Calculated properties

Calculations on the (100) surface of SnGeO4 (Pmn21, #31) (4.6 Å film) with MACE-MPA-0 (machine-learned potential) yield a surface energy γ of 1.46 J/m².
With LAK, we obtain for a neutral P vacancy (next to 2 Al and 2 Ga) in In2GaAl2P5 (Cm) (30-atom cell) (remark: doubtful) a net magnetic moment of the simulation cell (spin only) of 0.340 μB and a max. atomic spin moment ms of 0.061 μB.
With optB88-vdW, we obtain for ZrSeTe (P3m1, #156) a computed band gap of 0.00 eV.
With HSE06@PBE, we obtain for a free-standing 2D crystal of Si4H (with Cl for the outermost H) a computed band gap of 1.50 eV.
Calculations on a free-standing 2D crystal of Bi2SbGaTe6 (Cm, #8) (1 layer) with rev-vdW-DF2 yield a cleavage energy of 0.37 J/m².
Calculations on SrCaTi2O6 (I-42m, #121) with PBE (remark: doubtful: the cell and its end members may not have kept one structure) yield a ΔH_mix relative to SrTiO3 (I4/mcm) and CaTiO3 (I4/mcm) of 7.117 meV per atom.
With LDA, we obtain for a free-standing 2D crystal of PbSeO3 (lead(II) selenite) (P21/m, #11) (3 layers) a CBM effective mass of 0.49 m₀.
With PBE, we obtain for the (110) surface of TiHfCN (P4/mmm) (4.4 Å film) a N(E) within ~0.2 eV of EF of 0.338 states/eV per atom.
With PBEsol, we obtain for a neutral Fe vacancy in FePt2Ni (P4/mmm) (32-atom cell) a N(E) within ~0.4 eV of EF of 0.896 states/eV per atom, a spin polarization around the Fermi energy of -34.14 %, a net magnetic moment of the simulation cell (spin only) of 34.16 μB and a max. atomic spin moment ms of 3.188 μB.
With LDA, we obtain for a free-standing 2D crystal of CdI2-type stannic selenide (3 layers) a computed band gap of 0.53 eV. Measurements on bulk SnSe2 (P-3m1) find a band gap of 1.0 eV.
With SevenNet-l3i5 (machine-learned potential), we obtain for a sheet of Cr2IBr5 a formation energy per atom of -0.86 eV/atom.
With PBE, we obtain for Zr3Si3N8 (R3, #146) (remark: doubtful: it includes the strain energy of another functional's geometry) a formation energy per atom of -1.09 eV/atom.
With PBE, we obtain for a neutral hafnium vacancy (V_Hf) in HfZr2CN2 (P3m1, #156) (24-atom cell, from the pure elements) (remark: doubtful: it includes the strain energy of another functional's geometry) an energy of formation of 5.11 eV.
Calculations on a neutral Li-on-P antisite in Li2Fe2PAs (P4mm) (24-atom cell) with PBEsol yield a mean radial shift ⟨Δr⟩ of the defect's first neighbours (negative if inward) of -0.099 Å and a maximum host-atom displacement of 0.395 Å.
With PBEsol, we obtain for a neutral tungsten-on-germanium antisite (W_Ge) (next to 2 Ge, 3 Si and 5 W) in WGeSi (Amm2, #38) (24-atom cell) a mean radial shift ⟨Δr⟩ of the defect's first neighbours (negative if inward) of 0.000 Å and a maximum host-atom displacement of 0.060 Å.
Calculations on the (010) surface of PbTe (lead monotelluride) (P63/mmc, #194) (7.7 Å film) with revTPSS yield an E_vac − E_CBM of 4.12 eV. Measurements on PbTe (Fm-3m) find an electron affinity of 4.6 eV (photoemission).